| crystal | space group | case | observed | method | remark | volume per atom [Å^3/atom] |
|---|---|---|---|---|---|---|
| hexagonal Ba2Zn2SiPb | P-6m2, No. 187 | - | - | DFT-LDA | - | 28 |
| rhombohedral K2LiAs | R3m, No. 160 | - | - | WC | - | 31 |
| tetragonal SrAl2Te4 | I422, No. 97 | biaxially strained by -1.5% in the (001) plane | - | DFT (PBEsol) | - | 31 |
| zircon-type hafnium orthosilicate | - | - | volume 10.73 Å³/atom (diffraction) | B3PW91 | - | 11 |
| orthorhombic ordered Ba0.5Sr0.5Al2 | Imm2, No. 44 | - | - | r2SCAN meta-GGA | - | 26 |
| trigonal diindium selenide | P-3m1, No. 164 | - | - | r²SCAN+D3(BJ) | - | 27 |
| hexagonal Ca2Zn2Sb2O | P63/mmc, No. 194 | - | - | AM05 | - | 22 |
| antiperovskite manganese copper nitride | Pm-3m, No. 221 | - | - | r2SCAN meta-GGA | not the ground state | 12 |
| Ba2MgSeO6 | Fm-3m | - | - | HSE06 hybrid DFT | - | 13 |
| tetragonal BaAuAl2Ge | I4mm, No. 107 | - | - | DFT-LDA | - | 21 |
| tetragonal Ti2Co | I4/mmm, No. 139 | under 2 GPa pressure | Ti2Co (Fd-3m) at ambient pressure: volume 12.70 Å³/atom (diffraction) | DFT (PBEsol) | - | 14 |
| tetragonal Mg2CuAlSe4 | I-42m, No. 121 | biaxially strained by +1.5% in the (100) plane | - | r²SCAN+D4+SOC | - | 24 |
| BiTaO4 | Cm | - | BiTaO4 (Pnna): volume 13.72 Å³/atom (diffraction) | r²SCAN+D3(BJ)-ATM | - | 15 |
| rhombohedral Rb2AuBr | R3m, No. 160 | - | - | PET-OMat-S (machine-learned potential) | - | 44 |
| tetragonal Y3RhZn2 | P4/mmm, No. 123 | - | - | DFT (PBEsol) | - | 21 |
| rhombohedral ordered W0.2Mo0.8 | R-3m, No. 166 | - | - | HSE06 hybrid DFT | - | 15 |